Formula; Symmetry; Theory; Remark; Result; experiment
SrFe4O8; P-1; r²SCAN+U; -; calculated least direct gap 0.82 eV; -
C2H3CuN4; #14; r²SCAN+rVV10; -; calculated least direct gap 2.58 eV; -
Sr2CaBr6; P42/mnm; r²SCAN+rVV10; -; calculated least direct gap 5.08 eV; -
PuTiF6; #2; r²SCAN+U; -; "calculated least direct gap 1.10 eV; calculated band gap with spin-orbit coupling 0.91 eV"; -
ordered Mg0.5Cd0.25Zn0.25S; #121; GW (G0W0@r²SCAN); -; "calculated least direct gap 4.07 eV; quasiparticle weight at valence top 0.78; quasiparticle weight at conduction bottom 0.82; calculated band gap with spin-orbit coupling 4.04 eV; calculated least direct gap with spin-orbit coupling 4.04 eV"; -
silver gallium oxide (AgGaO2); #160; HSE; -; "calculated least direct gap 2.61 eV; calculated band gap with spin-orbit coupling 1.78 eV"; "AgGaO2 (α, R-3m): band gap 2.4 eV; AgGaO2 (Pna21): band gap 2.19 eV (powder)"
RbK2CdBr5; #140; HSE; -; "calculated least direct gap 4.10 eV; calculated band gap with spin-orbit coupling 3.94 eV"; -
Ac3CuAl2O9; #164; HSE; -; "calculated least direct gap 2.29 eV; calculated band gap with spin-orbit coupling 2.07 eV"; -
Ca5Al2P6; Pbam; HSE; -; "calculated least direct gap 1.19 eV; calculated band gap with spin-orbit coupling 1.19 eV"; -
Y6TcI10; #2; r²SCAN+rVV10; -; "calculated least direct gap 0.76 eV; calculated band gap with spin-orbit coupling 0.69 eV"; -
Cs2NpBr4Cl2; #12; HSE; -; calculated least direct gap 3.25 eV; -
Co-1212 (Sr2YCu2CoO7); -; HSE; -; calculated least direct gap 2.94 eV; -
Sr2AlOsO6; #225; HSE; -; calculated least direct gap 2.16 eV; -
KTmGeCl6; #149; HSE; 4f levels left out; calculated least direct gap 5.05 eV; -
Na2Ta4O11; #167; HSE; -; "calculated least direct gap 5.18 eV; calculated band gap with spin-orbit coupling 4.91 eV; calculated least direct gap with spin-orbit coupling 5.13 eV"; smallest direct gap 4.5 eV (powder, UV-vis diffuse reflectance), band gap 4.3 eV (powder)
Rb2EuMgSb2; #115; HSE; -; calculated least direct gap 1.54 eV; -
Cu3(PO4)2·H2O; #15; HSE; -; calculated least direct gap 3.72 eV; -
Ba2SrAl2P4; C2/m; r²SCAN+rVV10; -; calculated least direct gap 0.72 eV; -
NaTlUCl6; #163; HSE; -; calculated least direct gap 3.27 eV; -
Rb2Hf3OF12; #166; HSE; -; "calculated least direct gap 8.42 eV; calculated band gap with spin-orbit coupling 8.38 eV; calculated least direct gap with spin-orbit coupling 8.38 eV"; -
AcGaIrO6; #149; HSE; -; calculated least direct gap 1.83 eV; -
hydronium nitrate ((H3O)NO3); #33; HSE; -; "calculated least direct gap 5.91 eV; calculated band gap with spin-orbit coupling 5.91 eV"; -
SbO(PO4); #19; HSE; -; "calculated least direct gap 4.65 eV; calculated band gap with spin-orbit coupling 4.66 eV; calculated least direct gap with spin-orbit coupling 4.66 eV"; -
FeVAsO6; #102; r²SCAN+U; -; calculated least direct gap 1.62 eV; -
La3Ta2N5Se2; I4/mmm; HSE; -; "calculated least direct gap 0.89 eV; calculated band gap with spin-orbit coupling 0.71 eV; calculated least direct gap with spin-orbit coupling 0.71 eV"; -
SrHoSi4N7; P63mc; HSE; 4f levels left out; calculated least direct gap 4.36 eV; -
Cs2Na2ZnAs2; #166; HSE; -; "calculated least direct gap 1.33 eV; calculated band gap with spin-orbit coupling 1.25 eV"; -
MnAsO2At; #11; HSE; -; "calculated least direct gap 2.88 eV; calculated band gap with spin-orbit coupling 2.04 eV"; -
lithium indium diphosphate (LiInP2O7); #4; HSE; -; "calculated least direct gap 6.29 eV; calculated band gap with spin-orbit coupling 6.21 eV"; -
OsSe2Cl12; #43; HSE; -; calculated least direct gap 1.51 eV; -
NiFeO(PO4); #62; HSE; -; calculated least direct gap 3.56 eV; -
K2BiPaO6; Fm-3m; HSE; -; "calculated least direct gap 3.23 eV; calculated band gap with spin-orbit coupling 2.81 eV; calculated least direct gap with spin-orbit coupling 3.29 eV"; -